DFT results

SevenNet-0+D3(BJ) (machine-learned potential) gives Ga4P2AsSb (space group #25) a G_VRH of 25.47 GPa, a VRH-averaged elastic modulus E of 68.16 GPa, a νH of 0.338, an empirical-model Hv of 3.847 GPa, a speed of sound (longitudinal, polycrystalline) of 4.569 km/s and a speed of sound (shear waves, polycrystal) of 2.262 km/s.

GGA-PBEsol predicts that gamma-stannous fluoride has an average volume per atom of 17 A^3/atom. When SnF2 (P212121) is measured, the volume is 18.11 Å³/atom (diffraction).

MACE-MPA-0 (machine-learned potential) predicts that Ca3In (space group #225) has an average volume per atom of 32 A^3/atom.

GGA-PBE predicts that YSi2NbO8 (space group #119) (remark: doubtful: it includes the strain energy of another functional's geometry) has a formation energy of -2.9 eV atom⁻¹.

LDA gives Sb3Ga2P4As (space group R3m) (remark: doubtful: it includes the strain energy of another functional's geometry) a formation energy of 0.1 eV atom⁻¹.

GGA-PBE predicts that MnS (manganese sulfide) (space group #225) (2 GPa) has a net spin moment of 2.2 Bohr magnetons per atom.

AM05 gives Pb3SnTe4 (space group #123) (biaxial ε∥ = +2.4%, (001) plane) a hole effective mass mh* harmonically averaged over directions of 0.088 m_0 and an average in-plane normal stress (+ tensile, − compressive) of 2.617 GPa.

r²SCAN gives MoCu (space group #166) (same cell size and shape as NbCu) an electronic DOS in a window of about ±0.2 eV centered on the Fermi energy of 0.766 states/eV per atom and a ⟨vF⟩ of 5.605 10⁵ m/s.

r²SCAN predicts that CdZn2SeTe2 (space group #8) (biaxial ε∥ = +1.2%, (010) plane) has a lattice parameter a of 14.50 Å, a b of 4.264 Å, a c-axis length of 6.185 Å, a D_calc of 5.523 g/cc, an avg. NN distance rNN of 2.577 Å and a minimum first-shell coordination distance d_min of Se of 2.475 Å.

PW91 gives cubic perovskite lanthanum aluminate (biaxial ε∥ = +2%, (111) plane) a computed VBM–CBM gap of 3.4 eV. As measured, unstrained LaAlO3 (R-3c) has a band gap of 5.6 eV (single crystal, optical measurement).

HSE06 gives zinc-blende InP (space group F-43m) a computed lowest direct bandgap of 1.035 eV. Measurements on it find a band gap of 1.34 eV (zincblende, 300 K).

rev-vdW-DF2 predicts that ordered ZrSe0.25Te1.75 (space group #156) has an electronic DOS in a window of about ±0.4 eV centered on the Fermi energy of 0.509 states/eV per atom.

LDA predicts that WO3 (tungsten trioxide) (space group #221) (biaxial ε∥ = -3%, (110) plane) has an average volume per atom of 13 A^3/atom. Experiment gives unstrained WO3 (P21/c) a volume of 13.22 Å³/atom (diffraction).

GGA-PBEsol predicts that SrIrCd4 (space group #51) has a longest Cd–X distance (X = first-shell neighbor) of 3.493 Å.

r²SCAN predicts that InGaAl2O6 (space group #146) (remark: doubtful: it includes the strain energy of another functional's geometry) has a formation energy of -2.6 eV atom⁻¹.

PBE+D3(BJ) predicts that InGa3Se3S (space group #156) (biaxial ε∥ = +2%, (0001) plane) (remark: without LO-TO splitting) has a highest optical phonon frequency at Γ of 299 cm⁻¹.

HSE06 gives a sheet of WSe2 (tungsten diselenide) (biaxial in-plane strain ε = +1%) an electron affinity χ of 3.5 eV.

SCAN gives Ga6N5P (space group #156) an electronic DOS in a window of about ±0.4 eV centered on the Fermi energy of 0.037 states/eV per atom.

MACE-MPA-0 (machine-learned potential) gives Co3Fe (space group C2/m) a G_VRH of 56.94 GPa, a VRH-averaged elastic modulus E of 152.6 GPa, a νH of 0.340, a speed of sound (longitudinal, polycrystalline) of 5.222 km/s, a speed of sound (shear waves, polycrystal) of 2.571 km/s and an elastic Debye temperature θD of 384.0 K.

LDA predicts that B1 yttrium nitride (biaxial ε∥ = -1.6%, (001) plane) has an average volume per atom of 14 A^3/atom. In the lab, unstrained YN (Fm-3m) shows a volume of 14.50 Å³/atom (diffraction).

MACE-MPA-0 (machine-learned potential) gives As2O5 (arsenic pentoxide) (space group #43) (biaxial ε∥ = +2.4%, (100) plane) an average volume per atom of 17 A^3/atom. When unstrained As2O5 (P212121) is measured, the volume is 12.07 Å³/atom (diffraction).

revTPSS gives TiTaSiGe (space group #47) an electronic DOS in a window of about ±0.2 eV centered on the Fermi energy of 0.477 states/eV per atom.

GGA-PBE predicts that NbV4Cu4P4 (space group I4/m) has a lattice parameter a of 9.824 Å and a c-axis length of 3.458 Å.

r²SCAN predicts that AgZnCrF6 (space group #102) has a highest spin moment of any atom of 2.880 μ_B.

MEAM (force field) gives MnCoNi2 (space group #47) (-3.6% [100] uniaxial strain) a total energy per atom referenced to zero strain of 11.02 meV per atom and an axial stress under uniaxial loading (tensile positive) of -9.162 GPa.

GGA-PBEsol gives ordered Ta0.5Nb0.5P2 (space group #8) (+3.6% [100] uniaxial strain) an average volume per atom of 16 A^3/atom.

PET-MAD-S 1.6 (machine-learned potential) predicts that Nb5CN4 (space group R-3m) has a G_VRH of 89.26 GPa, a VRH-averaged elastic modulus E of 241.4 GPa, a c11 of 386.5 GPa, a c12 of 195.4 GPa, a c13 of 235.3 GPa and a c33 of 343.1 GPa.

rev-vdW-DF2 gives CrNbS4 (space group P-6m2) (remark: doubtful) an average volume per atom of 18 A^3/atom.

GGA-PBEsol gives MgCdGa4O8 (space group F-43m) (+2% uniaxial strain along [110]) (remark: doubtful) a hole effective mass mh* harmonically averaged over directions of 1.042 m_0.

GFN1-xTB (tight binding) gives 3R-WS2 (space group R3m) (-4.5% biaxial strain in the (0001) plane) a computed lowest direct bandgap of 2.587 eV. As measured, unstrained WS2 (3R, R3m) has a smallest direct gap of 2.06 eV (77 K, A exciton transition energy, exciton binding not added).

GGA-PBEsol gives YAl2N3 (space group #71) (remark: doubtful: it includes the strain energy of another functional's geometry) a formation energy of -1.3 eV atom⁻¹.

GGA-PBE predicts that CoPdF4 (space group Cmmm) has a D_calc of 5.069 g/cc, an avg. NN distance rNN of 2.040 Å, a lattice parameter a of 6.982 Å, a b of 7.031 Å, a c-axis length of 3.221 Å and a ⟨d⟩ from the Pd site to its 6 NNs of 2.221 Å.